DFT results

* tetragonal TaVW4Mo2 (P-4m2): r²SCAN (remark: metallic, and in good metals electrons carry most of the heat) Wiedemann–Franz electronic thermal conductivity at 300 K 150 W/mK, ratio of bulk modulus to shear modulus 2.28, longitudinal sound velocity v_L 5.38 km/s, transverse sound velocity 2.83 km/s, average speed of sound 3.17 km/s, Debye characteristic temperature 376 K, amorphous limit of the lattice thermal conductivity 0.98 W/mK
* hexagonal LuV6Sn6 (P6/mmm): r²SCAN (remark: metallic, and in good metals electrons carry most of the heat) κ_e at 300 K (Wiedemann–Franz, PBEsol+SOC) 8.7 W/mK, ratio of bulk modulus to shear modulus 1.49, longitudinal sound velocity v_L 5.43 km/s, transverse sound velocity 3.23 km/s, average speed of sound 3.58 km/s, Debye characteristic temperature 404 K, amorphous limit of the lattice thermal conductivity 0.95 W/mK; vs lab value: Debye temperature = 400 K (single crystal, calorimetric, T^3 term of low-temperature heat capacity in 20 kOe)
* monoclinic Sc5Se7 (C2/m): r²SCAN (remark: metallic, and in good metals electrons carry most of the heat) Wiedemann–Franz electronic thermal conductivity at 300 K 7.2 W/mK, ratio of bulk modulus to shear modulus 1.93, longitudinal sound velocity v_L 5.10 km/s, transverse sound velocity 2.82 km/s, average speed of sound 3.14 km/s, Debye characteristic temperature 333 K, amorphous limit of the lattice thermal conductivity 0.76 W/mK
* tetragonal Rh2TaGa (I4/mmm): r²SCAN (remark: metallic, and in good metals electrons carry most of the heat) Wiedemann–Franz electronic thermal conductivity at 300 K 22 W/mK, ratio of bulk modulus to shear modulus 2.90, longitudinal sound velocity v_L 5.24 km/s, transverse sound velocity 2.55 km/s, average speed of sound 2.86 km/s, Debye characteristic temperature 348 K, amorphous limit of the lattice thermal conductivity 0.96 W/mK
* cubic YMgAg2 (Fm-3m): r²SCAN (remark: metallic, and in good metals electrons carry most of the heat) Wiedemann–Franz electronic thermal conductivity at 300 K 31 W/mK, ratio of bulk modulus to shear modulus 4.04, longitudinal sound velocity v_L 3.83 km/s, transverse sound velocity 1.65 km/s, average speed of sound 1.87 km/s, Debye characteristic temperature 201 K, amorphous limit of the lattice thermal conductivity 0.52 W/mK
* tetragonal LaGa2 (I41/amd): r²SCAN (remark: metallic, and in good metals electrons carry most of the heat) Wiedemann–Franz electronic thermal conductivity at 300 K 11 W/mK, ratio of bulk modulus to shear modulus 1.40, longitudinal sound velocity v_L 4.71 km/s, transverse sound velocity 2.85 km/s, average speed of sound 3.15 km/s, Debye characteristic temperature 326 K, amorphous limit of the lattice thermal conductivity 0.70 W/mK
* LaYPtCu (Amm2): r²SCAN (remark: metallic, and in good metals electrons carry most of the heat) Wiedemann–Franz electronic thermal conductivity at 300 K 22 W/mK, ratio of bulk modulus to shear modulus 3.59, longitudinal sound velocity v_L 3.53 km/s, transverse sound velocity 1.59 km/s, average speed of sound 1.79 km/s, Debye characteristic temperature 186 K, amorphous limit of the lattice thermal conductivity 0.45 W/mK
* rhombohedral tin triphosphide (SnP3) (R-3m): r²SCAN (remark: metallic, and in good metals electrons carry most of the heat) Wiedemann–Franz electronic thermal conductivity at 300 K 27 W/mK, ratio of bulk modulus to shear modulus 1.67, longitudinal sound velocity v_L 4.59 km/s, transverse sound velocity 2.65 km/s, average speed of sound 2.94 km/s, Debye characteristic temperature 316 K, amorphous limit of the lattice thermal conductivity 0.72 W/mK
* orthorhombic HfZr2O (Pnna): r²SCAN (remark: metallic, and in good metals electrons carry most of the heat) Wiedemann–Franz electronic thermal conductivity at 300 K 16 W/mK, ratio of bulk modulus to shear modulus 1.87, longitudinal sound velocity v_L 5.33 km/s, transverse sound velocity 2.97 km/s, average speed of sound 3.31 km/s, Debye characteristic temperature 378 K, amorphous limit of the lattice thermal conductivity 0.92 W/mK
* tetragonal ScCoC2 (P4/nmm): r²SCAN (remark: metallic, and in good metals electrons carry most of the heat) Wiedemann–Franz electronic thermal conductivity at 300 K 64 W/mK, ratio of bulk modulus to shear modulus 1.88, longitudinal sound velocity v_L 8.33 km/s, transverse sound velocity 4.65 km/s, average speed of sound 5.17 km/s, Debye characteristic temperature 715 K, amorphous limit of the lattice thermal conductivity 2.1 W/mK
* Mg2Ni3Si Laves phase: r²SCAN (remark: metallic, and in good metals electrons carry most of the heat) Wiedemann–Franz electronic thermal conductivity at 300 K 55 W/mK, ratio of bulk modulus to shear modulus 1.69, longitudinal sound velocity v_L 6.80 km/s, transverse sound velocity 3.91 km/s, average speed of sound 4.35 km/s, Debye characteristic temperature 551 K, amorphous limit of the lattice thermal conductivity 1.5 W/mK
* Zr4C2SbTe (P-6m2): r²SCAN (remark: metallic, and in good metals electrons carry most of the heat) Wiedemann–Franz electronic thermal conductivity at 300 K 20 W/mK, ratio of bulk modulus to shear modulus 1.96, longitudinal sound velocity v_L 5.76 km/s, transverse sound velocity 3.17 km/s, average speed of sound 3.54 km/s, Debye characteristic temperature 401 K, amorphous limit of the lattice thermal conductivity 0.98 W/mK